Cd3MgO8Zn4 (Cm), neutral Cd interstitial, 32-atom cell, chemical potentials of the pure elements; r2SCAN+rVV10 (remark: doubtful: it includes the strain energy of another functional's geometry); energy of formation: 3.16 eV
1T-hafnium disulphide (P-3m1), nanosheet, 1L; LDA; ionization potential (IP): 6.49 eV
Ge6MgMn6 (P6/mmm); r2SCAN; mass density: 7.051 g/cm³; average distance from each atom to its closest neighbor: 2.550 angstrom; lattice parameter a: 5.148 angstrom; unit-cell edge length c: 8.101 angstrom; mean Ge–neighbor distance (6 nearest neighbors): 2.563 angstrom; vs lab value: a = 5.203, c = 8.091 Å (X-ray powder diffraction)
CTaTi, slab model of the (11-20) surface, thickness: approx. 9 Å; r2SCAN; electronic density of states near the Fermi level (within about 0.2 eV): 0.697 states/eV per atom
(111) nickel disilicide surface (Fm-3m), slab thickness = 15.6 Å; PBE; E_vac − EF: 4.49 eV; vs lab value: NiSi2 (Fm-3m): work function 5.03 eV
(001) clinopyroxene magnesium metagermanate surface, slab thickness = 10.2 Å; PBE (remark: doubtful: it includes the strain energy of another functional's geometry); surface energy γ: 1.06 J/m^2
(111) germanium surface, 16.4 Å thick hydrogen-passivated film; r2SCAN; ionization potential (IP): 4.53 eV
(100) costibite cobalt sulfoantimonide surface, slab thickness = 7.2 Å; PBE (remark: doubtful: it includes the strain energy of another functional's geometry); surface energy γ: 1.05 J/m^2